## rhombohedral CsGeCl$_3$
r²SCAN+D3 results
ΔH$_f$: -1.59 eV/atom

## Mn$_2$BaSb$_2$ (space group I4/mmm, #139)
PBE0 results
calculated band-gap energy: 1.45 eV
experimental value: band gap 0.41 eV (tetragonal ThCr2Si2-type, four-probe electrical resistivity)

## B2CuO4 (space group I-42d, tetragonal)
PBEsol results
remark: in its own antiferromagnetic order
net magnetic moment μ: 0.00 μ_B/atom

## antifluorite Li$_2$Te (space group Fm$\bar{3}$m, #225)
r²SCAN+rVV10 results
ΔH$_f$: -1.18 eV/atom
experimental value: formation enthalpy -85 kcal/mol (298 K)

## beta′-ZnCu
HSE06+D3 results
θ$_D$: 343 K
experimental value: Debye temperature 299 K

## Fe2TiO4 (space group Imma)
PBE results
net magnetic moment μ: 0.02 μ_B/atom
experimental value: Fe2TiO4 (spinel, Fd-3m): saturation moment per atom 0.0514 μB

## Ba6SbB3S12 (space group P21/c)
BEEF-vdW results
ΔH$_f$: -1.50 eV/atom

## SnBaS$_2$ (space group P2$_1$/c, #14)
rev-vdW-DF2 results
ΔH$_f$: -1.42 eV/atom

## FeSi-type MnSi
optB88-vdW results
V/N: 11.6 Å³/atom
experimental value: volume 11.82 Å³/atom (diffraction)

## Sr(NO3)2 (space group Pa-3)
HSEsol results
total (electronic + ionic) dielectric constant: 5.9
experimental value: static permittivity 5.33 (292 K, at 200 kHz)

## Er3Al5O12 (space group Ia-3d)
BLYP results
remark: 4f levels left out
calculated E$_g$^dir: 4.84 eV

## Cr2O3 (space group R-3c)
PBE+D3 results
remark: the highest of several in any direction
ω$_{LO}$(q → 0): 661 1/cm

## tetragonal BiOI
PBE results
highest vibrational frequency at Γ including longitudinal-transverse optical splitting: 464 1/cm

## Heusler InHfPd$_2$
HSEsol results
ΔH$_f$: -0.87 eV/atom

## AuAgTe$_4$ (space group P2/c, #13)
r²SCAN+D4 results
stiffness matrix element C33: 83.5 GPa
stiffness matrix element C44: 16.1 GPa
stiffness matrix element C66: 27.0 GPa

## GdScO3 (space group Pnma)
r²SCAN+D3 results
ΔH$_f$: -3.85 eV/atom

## α-Sr
PBEsol results
longitudinal sound speed: 2.82 km/s
S-wave velocity V$_S$: 1.61 km/s
θ$_D$: 132 K
experimental value: longitudinal speed of sound 2.7 km/s, transverse speed of sound 1.45 km/s, Debye temperature 147 K (low temperature)

## MnBiO$_3$ (space group C2/c, #15)
PBEsol results
net magnetic moment μ: 0.80 μ_B/atom
experimental value: saturation moment per atom 0.784 μB (monoclinic distorted perovskite, magnetization)

## In$_3$Ru (space group P4$_2$/mnm, #136)
optB88-vdW results
ΔH$_f$: -0.12 eV/atom

## InYBa$_2$Te$_5$ (space group Cmc2$_1$, #36)
B3LYP results
V/N: 39.5 Å³/atom
experimental value: volume 35.49 Å³/atom (153 K, diffraction)

## NaCl-type SrS
r²SCAN-L results
V/N: 27.2 Å³/atom
experimental value: volume 27.26 Å³/atom (diffraction)

## Fe$_2$SrAs$_2$ (space group I4/mmm, #139)
LDA results
cell parameter a: 3.893 Å
c: 11.059 Å
experimental value: a = 3.929, c = 12.317 Å

## Mg2Si (space group Fm-3m)
r2SCAN results
highest vibrational frequency at Γ including longitudinal-transverse optical splitting: 353 1/cm
ω$_{LO}$(q → 0): 353 1/cm
experimental value: zone-centre LO phonon 350 cm⁻¹ (300 K, free-carrier Drude term subtracted, dispersive Fourier reflection spectroscopy)

## cubic Cr$_2$NiO$_4$
PBE+U results
remark: in its own antiferromagnetic order
net magnetic moment μ: 0.00 μ_B/atom
experimental value: saturation moment per atom 0.043 μB (spinel)